{"compound": "CdS", "space_group": "P6_3mc", "system": "constrained to the CdSe lattice", "method": "GGA-PBEsol", "lowest optical phonon at the zone centre (negative if imaginary) [cm⁻¹]": 47.21}
{"compound": "YScAlN3", "space_group": "P3m1", "method": "GGA-PBEsol", "lowest optical phonon at the zone centre (negative if imaginary) [cm⁻¹]": 146.6}
{"compound": "3R-MoS2", "method": "PBE+D3(BJ)", "lowest optical phonon at the zone centre (negative if imaginary) [cm⁻¹]": 286.4, "mean electronic relative permittivity": 13.06, "long-wavelength refractive index (mean over directions)": 3.614, "expt.": "refractive index 4.6 (3-layer polytype, at 760 nm, in the basal plane, s-SNOM imaging of waveguide modes); MoS2 (P63/mmc): electronic permittivity 15.2 (single crystal, in the basal plane, oscillator fit to polarized infrared reflectance)"}
{"compound": "FeHf2NbO8", "space_group": "Cmm2", "method": "PET-OMat-S (machine-learned potential)", "lowest optical phonon at the zone centre (negative if imaginary) [cm⁻¹]": 65.63}
{"compound": "zinc blende InP", "space_group": "F-43m", "system": "ε_biax = +2% in the (001) plane, all other strains zero", "method": "PET-OMat-S (machine-learned potential)", "lowest optical phonon at the zone centre (negative if imaginary) [cm⁻¹]": 268.1}
{"compound": "WMoTe4", "space_group": "P-6m2", "system": "-2.25% (0001) biaxial strain", "method": "rev-vdW-DF2", "lowest optical phonon at the zone centre (negative if imaginary) [cm⁻¹]": 24.62}
{"compound": "Si5C4Ge", "space_group": "I-4", "system": "-0.5% (001) biaxial strain", "method": "GGA-PBE", "lowest optical phonon at the zone centre (negative if imaginary) [cm⁻¹]": 219.2}
{"compound": "CdZnTe2", "space_group": "P-4m2", "method": "Stillinger-Weber (force field)", "lowest optical phonon at the zone centre (negative if imaginary) [cm⁻¹]": 76.53}